Calculated properties

Calculations on WReTe4 (space group P2_1/m) (6 GPa) with DFT (LDA) yield a theoretical band gap of 0.00 eV.

Calculations on Cr3CoAs4 (space group P2/m) with DFT-PBEsol yield a crystal density of 7.229 g/cm^3, a nearest-neighbor distance averaged over all atoms of 2.428 Å, a length of lattice vector a of 5.378 Å, a unit-cell edge length b of 3.562 Å, a cell length c of 6.171 Å and an angle β between the conventional lattice vectors a and c of 90.08 °.

With PET-OMat-S (machine-learned potential), we obtain for ZrRuN2 (space group R-3m) (+1.2% shear, axes [0001] and [1-100]) an E_strained − E_unstrained of 0.947 meV atom⁻¹ and a shear stress τ of 2.323 GPa.

With PET-MAD-S 1.6 (machine-learned potential), we obtain for In2B2PBi3 (space group Pmm2) (remark: doubtful: it relaxed to a cell whose proportions differ from the given one's by over 8%) a lowest zone-centre optic mode frequency (negative when imaginary) of 15.85 cm-1.

Calculations on ordered Sn0.5Ge0.5N (space group Ima2) (biaxial ε_∥ = +3%, (010) plane) with DFT-PBE yield a longest N–X distance (X = first-shell neighbor) of 1.953 Å and a lattice strain Δd/d_0 of the (010) planes of -1.699 %.

With DFT (r2SCAN), we obtain for Hf2ZrSnS8 (space group I-42m) an atomic volume of 20.8 A^3/atom.

Calculations on Ga3AlPAs3 (space group Cm) (biaxial ε_∥ = +0.8%, (010) plane) with DFT-PBEsol yield an average electron effective mass of 0.07 m₀.

Experiment gives unstrained CdS (P63mc) a volume of 25.12 Å³/atom (diffraction). With DFT-PBEsol, we obtain for wurtzite CdS (space group P6_3mc) (biaxial ε_∥ = -1%, (10-10) plane) an atomic volume of 24.6 A^3/atom.

Calculations on YScTa2Ga4As4 (space group C222) (+1% axial strain in the [100] direction) with MACE-MPA-0 (machine-learned potential) yield an E_strained − E_unstrained of 0.770 meV atom⁻¹ and a uniaxial normal stress (compression negative) of 1.365 GPa.

In the lab, Ni3S4 (Fd-3m) shows a volume of 16.05 Å³/atom (diffraction). Calculations on spinel Ni3S4 with PET-OMAD-S (machine-learned potential) yield an atomic volume of 14.3 A^3/atom.

Calculations on AlB3N4 (space group P-6m2) with DFT (LDA) yield a formation energy from the elements of -0.92 eV per atom.

Calculations on TiSiO4 (space group I-4) with DFT-PBEsol yield a lowest zone-centre optic mode frequency (negative when imaginary) of 20.27 cm-1, a mean high-frequency relative permittivity of 2.598, a directionally averaged long-wavelength refractive index of 1.612 and an optical birefringence (extraordinary minus ordinary) of 0.000.